Zr-Al-Fe-Co compound ZrAlFe₃Co (space group R3m)
functional: DFT-PBEsol
remark: not the ground state
volume: 12.6 Å³/atom

Fr2TeCl6 (space group Fm-3m), +0.8% biaxial strain in the (110) plane
functional: DFT-PBEsol
volume: 33.0 Å³/atom

Y-Pd-In compound Y₃PdIn₅ (space group P6̄2m), uniaxially strained by -0.75% along [11̄00]
functional: DFT-r2SCAN
volume: 23.9 Å³/atom

MgHgSeTe (space group Pmn2₁)
functional: DFT-r2SCAN
volume: 30.8 Å³/atom

UAl3 (space group Pm-3m), +2.25% uniaxial strain along [001]
functional: DFT-HSE06
remark: not the ground state
volume: 20.2 Å³/atom
expt.: unstrained UAl3 (Pm-3m): volume = 19.23 Å³/atom (diffraction)

Ba-Cu-Pd-Zn compound Ba₂CuPd₃Zn₄ (space group C222), uniaxially strained by -1% along [100]
functional: DFT-r2SCAN
volume: 20.8 Å³/atom

Co-Ni-Cu compound CoNi₅Cu₄ (space group P4/mmm), uniaxially strained by -0.8% along [100]
functional: DFT-PBEsol
volume: 10.7 Å³/atom

Au-Zn compound Au₅Zn₃ (space group P4/mmm)
functional: DFT-HSE06
volume: 16.3 Å³/atom

W-Mo-Ru-Ni compound WMoRuNi (space group Pmm2), uniaxially strained by +1.6% along [010]
functional: DFT-PBEsol
volume: 13.8 Å³/atom

C₂H₈FN₄O₄P (space group Cc)
functional: rVV10
remark: doubtful: the cell isn't fully relaxed
volume: 9.3 Å³/atom
expt.: volume = 9.40 Å³/atom (120 K, diffraction)

Li₂TeCl₆ (space group P3̄1m), P3̄1m atomic arrangement with 67% mixed pairs
functional: vdW-DF3-opt1
volume: 22.6 Å³/atom

Li3GaN2 (space group Ia-3), -1% biaxial strain in the (110) plane
functional: PET-OMat-S (machine-learned potential)
volume: 9.2 Å³/atom
expt.: unstrained Li3GaN2 (Ia-3): volume = 9.20 Å³/atom (diffraction)

In-Ru compound In₂Ru (space group P4/mmm)
functional: SevenNet-0 (machine-learned potential)
volume: 21.9 Å³/atom

Co-Ni-Ag compound CoNiAg₂ (space group P6̄m2)
functional: SOGGA
volume: 13.5 Å³/atom

magnesium copper fluoride (MgCu₂F₁₂) (space group P4̄m2)
functional: PBEsol+D3(BJ)
volume: 12.5 Å³/atom

Ca₃P₂ (calcium phosphide) (space group P6₃/mmc)
functional: DFT-HSE06
volume: 30.8 Å³/atom

Pd3Fe (space group P63/mmc)
functional: EAM (force field)
volume: 14.1 Å³/atom

Sr2SnO4 (space group P42/ncm), +0.5% uniaxial strain along [001]
functional: DFT-r2SCAN
volume: 15.0 Å³/atom

CuInTe₂ (copper indium telluride) (space group R3m)
functional: DFT-r2SCAN
volume: 30.3 Å³/atom
expt.: CuInTe2 (I-42d): volume = 29.33 Å³/atom (diffraction)

MoTiCN (space group R3m), at a pressure of 6 GPa
functional: DFT-PBEsol
volume: 9.6 Å³/atom

Mn-Fe-Pt-Ni compound Mn₃Fe₃Pt₂Ni₂ (space group P4mm)
functional: PET-OMat-S (machine-learned potential)
volume: 13.0 Å³/atom

Fe-Ag compound Fe₈Ag (space group I4/mmm), (001) plane strained biaxially by -2.4%
functional: PET-OMat-S (machine-learned potential)
volume: 12.2 Å³/atom

C₃₈H₄₀Cl₆N₆O₂S₂ (space group P1̄)
functional: PET-OMAD-S+D3(BJ) (machine-learned potential)
volume: 10.3 Å³/atom
expt.: volume = 11.05 Å³/atom (173 K, diffraction)

zirconium niobium nitride (ZrNbN) (space group P4/nmm)
functional: vdW-DF-cx
volume: 14.2 Å³/atom

Hf-Fe-Ir compound Hf₃FeIr₂ (space group P4/mmm)
functional: DFT-PBEsol
volume: 16.4 Å³/atom

Ta-W compound Ta₅W₃ (space group R32), uniaxially strained by +2% along [0001]
functional: DFT-PBEsol
volume: 17.3 Å³/atom

MnP-type vanadium monosulfide
functional: DFT-PBEsol
volume: 13.0 Å³/atom
expt.: volume = 14.11 Å³/atom (diffraction)

Ni-Ga compound Ni₅Ga₃ (space group Cmmm)
functional: DFT-r2SCAN
volume: 11.5 Å³/atom
expt.: volume = 11.92 Å³/atom (diffraction)

Mn-Pd-Ni compound Mn₄PdNi (space group Amm2)
functional: MACE-MPA-0 (machine-learned potential)
volume: 12.2 Å³/atom

Ga₂PdCo₂IrMn₂ (space group P4̄m2)
functional: DFT-r2SCAN
volume: 13.1 Å³/atom

chromium molybdenum nitride (Cr₄MoN₃) (space group P6₃/mmc)
functional: mBEEF
volume: 10.5 Å³/atom

post-aragonite calcium carbonate (space group Pmmn)
functional: MACE-MPA-0 (machine-learned potential)
volume: 11.3 Å³/atom
expt.: CaCO3 (R-3c): volume = 12.27 Å³/atom (diffraction)